- silver tantalate in No. 167: SevenNet-l3i5 (machine-learned potential) formation energy -2.0 eV/atom
- AuSbV2O7 in C2: WC (remark: doubtful: it includes the strain energy of another functional's geometry) formation energy -1.7 eV/atom
- omega-phase titanium: DFT (r2SCAN) volume 17 Å³/atom [expt.: Ti (P63/mmc): volume = 17.66 Å³/atom (diffraction)]
- WSSe, 2D form: DFT (PBEsol) mean distance to the nearest neighbour 2.442 Å, height between the outermost atoms 3.241 Å, lattice constant a 3.206 Å, mean distance from the W site to its 6 nearest neighbours 2.461 Å
- WMoSTe3 in Pmc21: rev-vdW-DF2 volume 24 Å³/atom
- Sn5S4Se6 in P-3m1: rev-vdW-DF2 theoretical smallest direct gap 0.631 eV
- Cu3Se2 in No. 35, (001) biaxial strain, ε = -2.4%: SCAN density of states within about 0.2 eV of the Fermi level 0.792 states/eV per atom
- RbLaS2 in No. 166, (0001) biaxial strain, ε_∥ = +2%, ε_⊥ = 0: DFT (PBE) mean distance to the nearest neighbour 3.079 Å, shortest distance from La to its first shell of neighbours 2.949 Å, longest distance from La to its first shell of neighbours 2.949 Å
- palladium diarsenide in No. 139, (001) biaxial strain, ε = +2.4%: PBE+D3(BJ) strain normal to the (001) plane -2.741 %
- GeZrTi2O8 in Imm2, on the lattice of HfZrTi2O8: DFT (PBEsol) hole mass (harmonic mean over directions) 2.317 m_e
- L12 Pt3Zn: DFT (PBEsol) density 18.56 g/cm³, mean distance to the nearest neighbour 2.740 Å, lattice constant a 3.876 Å, mean distance from the Pt site to its 12 nearest neighbours 2.740 Å [expt.: a = 3.893 Å (L1_2, below about 800 C)]
- LaLuGeI2, 2D form, strained -1.2% along both in-plane axes: PET-MAD-S 1.6+D3(BJ) (machine-learned potential) energy relative to the unstrained cell 2.238 meV/atom, mean in-plane stress, positive in tension -0.976 N/m
- CuInSi in No. 107: DFT (LDA) (remark: doubtful) mean Fermi velocity 10.24 10⁵ m/s
- LuGa2AlS6 in No. 146: revPBE+D3(BJ) hole mass (harmonic mean over directions) 1.232 m_e
- NbTeF2 in No. 123, (001) biaxial strain, ε = +3.6%: DFT (r2SCAN) theoretical band gap 0.0 eV
- WMoO6 in P21/m, P21/m order with 33% unlike pairs: PET-OMAD-S (machine-learned potential) (remark: doubtful: it includes the strain energy of another functional's geometry) energy relative to the P21/m order with 0% unlike pairs -0.568 meV/atom